How well do first-principles methods describe LaAu3(CN)6·3H2O (P63/mcm)?

Volume: calculated: r2SCAN+rVV10 13.67 Å³/atom | experiment: 14.42 Å³/atom (213 K, diffraction)